Formula	Space group	System	Functional	Computed lowest direct bandgap [eV]	observed
h-ScN	No. 194	-	HSE06	2.328	ScN (rock-salt, Fm-3m): smallest direct gap 2.1 eV
rock-salt PbS	-	-	AM05	0.425	smallest direct gap 0.41 eV (rocksalt, 300 K)
α-Li3N	-	-0.5% uniaxial strain along [0001]	GW (G0W0 from PBEsol)	2.106	-
trigonal MgB2Cl8	No. 164	on the lattice of MgB2Br8	PBE0@PBE	5.019	-
Sc2Te3	R-3m	-	GW (G0W0 from PBE)	1.938	-
cubic Cs2InBiF6	No. 225	-	WC	1.901	-
monoclinic B3AlP4	No. 8	-	r2SCAN+D3(BJ)	1.019	-
cubic BaF2	-	-	PBE+D3	6.796	smallest direct gap 11.0 eV (fluorite, single crystal, Γ15-Γ1 interband transition, above exciton peak, reflection spectra)
tetragonal KLaSn2O6	No. 123	+1% biaxial strain in the (001) plane	revTPSS	2.159	-
trigonal ordered Mg0.75Zn0.25S0.5Se0.5	No. 156	-	PBEsol	1.963	-
cubic PbSe	No. 216	-	HSEsol	1.566	PbSe (rocksalt, Fm-3m): smallest direct gap 0.29 eV (300 K, direct)
tetragonal ordered Ba0.5Ca0.5TiO3	No. 123	+2% uniaxial strain along [001], other dimensions held	r2SCANh	3.056	-
PbCdTe2	P3m1	-	r2SCAN	1.633	-
hexagonal SbI3	No. 173	-	HSE06	1.749	SbI3 (R-3): band gap 2.3 eV
anatase-type SnO2	I41/amd	-3% uniaxial strain along [110], other dimensions held	GW (G0W0 from PBE)	3.818	unstrained SnO2 (P42/mnm): band gap 3.5 eV (approximate)
Hf3ZrO8	P-42m	-	LAK	5.222	-
rhombohedral InGaScAlO6	No. 146	+3% uniaxial strain along [0001], other dimensions held	LDA	2.526	-
Ag3BO3	R-3c	-	BLYP	1.040	-
tetragonal ordered Hf0.5Ti0.5O2	No. 119	-	GW (G0W0 from PBE)	4.350	-
rhombohedral YSc3AlN5	No. 160	-	HSEsol	2.121	-
orthorhombic ScPb2SbO6	No. 44	-	r2SCAN	3.406	-
cubic Li3SrAlTe4	No. 215	-1% biaxial strain in the (001) plane	PBE	1.440	-
tetragonal MgF2	-	+0.5% biaxial strain in the (001) plane	GW (G0W0 from PBE)	11.34	unstrained MgF2 (P42/mnm): band gap 12.4 eV (reflectance)
rhombohedral ordered Mg0.6Zn0.4O	No. 166	-4.5% biaxial strain in the (0001) plane	B3LYP+D3(BJ)-ATM	4.594	-